First-principles data

PtCoO₂ delafossite, under biaxial strain of -1.5% in the (0001) plane by optB88-vdW -> average electron speed at the Fermi level 5.708 10⁵ m/s
Ti4Mo4C5 (Cm) by DFT (PBE) -> enthalpy of formation -0.52 eV atom⁻¹
BiAlO3 (P63/mmc) by HSE06@PBE -> calculated energy gap 2.49 eV
Ge2SeTe (Cm), +1% biaxial strain in the (010) plane by DFT-LDA (remark: doubtful) -> harmonic mean of the directional hole effective masses 0.094 m_e
ZrSiTe (zirconium silicon telluride) (No. 129), uniaxial strain ε = -1% along [110] by r²SCAN+rVV10 (remark: doubtful: it relaxed to a cell whose proportions differ from the given one's by over 8%) -> strain energy E_s 1.140 meV per atom, uniaxial stress (tension positive) -1.675 GPa
β-iron monoboride by PET-OMat-S (machine-learned potential) -> V/N 8.0 Å^3/atom [measured: volume = 8.23 Å³/atom (300 K, diffraction)]
cubic barium titanate, uniaxial strain ε = -1.5% along [111] by rigid-ion Morse (force field) -> strain energy E_s 2.834 meV per atom, uniaxial stress (tension positive) -4.734 GPa
WO₃ (tungsten trioxide) (No. 63), uniaxial strain ε = -3% along [100] by HSE06@PBE -> calculated min. direct gap 3.086 eV [measured: unstrained WO3 (P21/c): smallest direct gap = 3.5 eV (direct optical gap, photoelectrochemical)]
VO2(B) (C2/m) by DFT-LDA -> N(E) within ~0.4 eV of E_F 0.479 states/eV per atom, spin polarization P close to the Fermi level 63.83 %, largest local spin magnetic moment μ_spin 1.006 μB
cesium silver bismuth chloride double perovskite (No. 225) by r2SCAN meta-GGA -> unit-cell edge length a 10.81 Å, D_calc 4.187 g/cm3, avg. NN distance r_NN 2.921 Å, minimum first-shell coordination distance d_min of Cl 2.695 Å, longest Cl–neighbour distance in the first coordination sphere 2.708 Å [measured: a = 10.775 Å (powder X-ray diffraction at room temperature)]
FeCo₂Ni (No. 12), uniaxial ε_[010] = +3%, ε_⊥ = 0 by DFT (PBE) -> net magnetization 1.68 μ_B/atom
PbHgS2 (R-3m) by DFT (PBEsol) -> V/N 22.8 Å^3/atom
TlVOF₄ (No. 14) by PBE+U -> V/N 17.7 Å^3/atom
Ca₂TiSiO₆ (No. 123) by DFT (PBE) (remark: doubtful: it includes the strain energy of another functional's geometry) -> enthalpy of formation -2.92 eV atom⁻¹
ordered BaHg₀.₅Mg₀.₅O₂ (No. 123) by DFT (PBEsol) -> average electron effective mass 1.05 m_e
inverse Heusler Ti₂CoSi by DFT (PBE) -> modulus of rigidity (Hill average) 57.77 GPa, VRH-averaged elastic modulus E 154.2 GPa, elastic stiffness constant C11 231.0 GPa, elastic stiffness constant C12 117.4 GPa, elastic stiffness constant C44 58.44 GPa, largest local spin magnetic moment μ_spin 1.304 μB